Computed values

compound & symmetry & case & functional & result & experiment \\
\hline
PbTiO3 & Amm2 & - & PBE & unit-cell edge length a 3.907 Å; unit-cell parameter b 5.698 Å; c 5.866 Å; density 7.706 g/cm³; average distance from each atom to its closest neighbor 1.981 Å; shortest Pb–neighbor distance in the first coordination shell 2.425 Å & PbTiO3 (tetragonal, P4mm): density 7.94 g/cm³ (calculated from crystal structure) \\
BN & Fmm2 & -1% uniaxial strain along [010] & rev-vdW-DF2 & unit-cell edge length a 2.513 Å; unit-cell parameter b 6.492 Å; c 4.344 Å; density 2.326 g/cm³; average distance from each atom to its closest neighbor 1.449 Å; shortest N–neighbor distance in the first coordination shell 1.449 Å & unstrained BN (cubic (β), F-43m): density 3480 kg/m³ \\
CaOsO$_{2}$Se & #123 & - & PBE & unit-cell edge length a 3.897 Å; c 5.553 Å; density 6.722 g/cm³; average distance from each atom to its closest neighbor 2.271 Å; shortest Ca–neighbor distance in the first coordination shell 2.755 Å; longest Ca–X distance (X = first-shell neighbor) 2.755 Å & - \\
SnSe & - & 2D form & PBEsol & unit-cell edge length a 4.228 Å; unit-cell parameter b 4.244 Å; average distance from each atom to its closest neighbor 2.685 Å; thickness d from the bottommost to the topmost atom 2.708 Å; shortest Sn–neighbor distance in the first coordination shell 2.685 Å; longest Sn–X distance (X = first-shell neighbor) 3.068 Å & - \\
β-Si$_{3}$N$_{4}$ & - & +3.6% isotropic strain within the (0001) plane & PBEsol & unit-cell edge length a 7.902 Å; c 2.875 Å; density 2.997 g/cm³; average distance from each atom to its closest neighbor 1.761 Å; shortest N–neighbor distance in the first coordination shell 1.758 Å; longest N–X distance (X = first-shell neighbor) 1.788 Å & unstrained Si3N4 (β, P63/m): a = 7.608, c = 2.91 Å, density 3200 kg/m³ \\
2H-SnS$_{2}$ & - & - & PBE+D3(BJ) & unit-cell edge length a 3.664 Å; c 5.788 Å; density 4.512 g/cm³; average distance from each atom to its closest neighbor 2.580 Å; shortest S–neighbor distance in the first coordination shell 2.580 Å; longest S–X distance (X = first-shell neighbor) 2.580 Å & a = 3.645 Å (CdI2 type (C6)), density 4.5 g/cm³ (berndtite, synthetic) \\
Fe$_{2}$Si$_{5}$ & #123 & - & PBE & unit-cell edge length a 2.683 Å; c 25.70 Å; density 4.524 g/cm³; average distance from each atom to its closest neighbor 2.358 Å & - \\
Sr$_{3}$VMnO$_{8}$ & #160 & +1% isotropic strain within the (0001) plane & PBEsol & unit-cell edge length a 5.591 Å; c 19.98 Å; density 4.575 g/cm³; average distance from each atom to its closest neighbor 1.873 Å; shortest V–neighbor distance in the first coordination shell 1.691 Å; longest V–X distance (X = first-shell neighbor) 1.717 Å & - \\
NbSSe & #187 & +0.5% uniaxial strain parallel to [1$\bar{1}$00] & PBE+D3(BJ) & unit-cell edge length a 3.369 Å; c 12.19 Å; density 5.671 g/cm³; average distance from each atom to its closest neighbor 2.529 Å; shortest S–neighbor distance in the first coordination shell 2.476 Å; longest S–X distance (X = first-shell neighbor) 2.480 Å & - \\
WMoGe$_{2}$Si$_{2}$ & #38 & -0.5% isotropic strain within the (001) plane & PBE & unit-cell edge length a 4.618 Å; unit-cell parameter b 4.623 Å; c 8.092 Å; density 9.249 g/cm³; average distance from each atom to its closest neighbor 2.644 Å; shortest Mo–neighbor distance in the first coordination shell 2.642 Å & - \\
La$_{3}$Ni$_{4}$Si$_{4}$ & #71 & -0.5% isotropic strain within the (001) plane & PBEsol & unit-cell edge length a 4.051 Å; unit-cell parameter b 4.124 Å; c 23.50 Å; density 6.462 g/cm³; average distance from each atom to its closest neighbor 2.541 Å; shortest Ni–neighbor distance in the first coordination shell 2.326 Å & La3Ni4Si4 (Immm): a = 4.13, b = 4.176, c = 23.578 Å (X-ray diffraction, on the paper's own axes) \\
ZrMoS4 & P-6m2 & -0.8% biaxial strain in the (0001) plane & PBE+D3(BJ) & unit-cell edge length a 3.310 Å; c 12.06 Å; density 4.575 g/cm³; average distance from each atom to its closest neighbor 2.478 Å; shortest Zr–neighbor distance in the first coordination shell 2.518 Å; longest Zr–X distance (X = first-shell neighbor) 2.518 Å & - \\
Pt3NiAl4 & R3 & - & PBEsol & unit-cell edge length a 6.806 Å; c 8.314 Å; density 11.23 g/cm³; average distance from each atom to its closest neighbor 2.507 Å; shortest Ni–neighbor distance in the first coordination shell 2.498 Å; longest Ni–X distance (X = first-shell neighbor) 2.595 Å & - \\
SrCaSTe & #160 & +2% uniaxial strain parallel to [0001] & PBE & unit-cell edge length a 4.360 Å; c 22.15 Å; density 3.925 g/cm³; average distance from each atom to its closest neighbor 3.047 Å; shortest S–neighbor distance in the first coordination shell 2.981 Å; longest S–X distance (X = first-shell neighbor) 3.061 Å & - \\
KNaFeF$_{4}$ & #107 & +2% uniaxial strain parallel to [001] & PBEsol & unit-cell edge length a 4.109 Å; c 12.34 Å; density 3.091 g/cm³; average distance from each atom to its closest neighbor 2.140 Å; shortest K–neighbor distance in the first coordination shell 2.467 Å; longest K–X distance (X = first-shell neighbor) 2.919 Å & - \\
In$_{2}$Ga$_{5}$AlN$_{8}$ & #156 & -0.8% isotropic strain within the (0001) plane & PBE & unit-cell edge length a 3.265 Å; c 21.67 Å; density 5.955 g/cm³; average distance from each atom to its closest neighbor 1.972 Å; shortest Al–neighbor distance in the first coordination shell 1.878 Å; longest Al–X distance (X = first-shell neighbor) 1.968 Å & - \\